First-principles data

Compound	Symmetry	Functional	Debye temperature Θ$_{D}$ from the average sound velocity [K]	experimental value
ZrSiN2O	Cc	r²SCAN	507.8	-
HfRhPtAu	Pmmm	GGA-PBEsol	329.8	-
CsAgTe	P6$_{3}$/mmc	GGA-PBEsol	163.6	-
In$_{3}$GaP$_{3}$Sb	Pmm2	MACE-MPA-0 (machine-learned potential)	249.4	-
CdSbP	I2$_{1}$2$_{1}$2$_{1}$	GGA-PBEsol	217.5	-
Ra3CaO4	Cmmm	GGA-PBEsol	246.8	-
MgCd$_{3}$SeTe$_{3}$	Amm2	GGA-PBEsol	169.4	-
NbPdGa	P-6m2	GGA-PBEsol	362.7	-
CdAlAsS	R3m	r²SCAN	305.4	-
HfZr2Ni	P4/mmm	GGA-PBEsol	293.2	-
CaAgP	P6$_{3}$/mmc	r²SCAN	340.5	-
Rb$_{2}$HfBr$_{4}$I$_{2}$	C2/m	r²SCAN	87.06	-
Sr$_{2}$GaO$_{3}$H	I4mm	GGA-PBEsol	452.5	-
WSiC$_{2}$	Pmc2$_{1}$	GGA-PBEsol	540.6	-
Al$_{3}$NP$_{2}$	Imm2	SevenNet-0+D3(BJ) (machine-learned potential)	470.5	-
Sr$_{3}$Se$_{2}$Te	P-3m1	LDA	252.8	-
Pb6SeSTe4	#12	GFN1-xTB (tight binding)	252.1	-
BaSrHgAs$_{2}$	Cmc2$_{1}$	GGA-PBEsol	208.2	-
ordered CsAsTe0.5S0.5Se2	P1	r²SCAN	91.93	-
Ba$_{2}$MgIn$_{3}$	Cm	GGA-PBEsol	198.8	-
LaRu$_{2}$B$_{2}$	Fddd	GGA-PBEsol	363.1	LaRu2B2 (LaRu2B2-type orthorhombic, F222): Debye temperature = 343 K (ceramic, calorimetric, heat capacity)
CsKRb$_{2}$Mg$_{4}$Bi$_{4}$	I4mm	HSE	156.3	-
La$_{2}$PtSe	R-3m	GGA-PBEsol	200.3	-
Pt$_{3}$S$_{4}$Te$_{2}$	C2/m	rVV10	210.1	-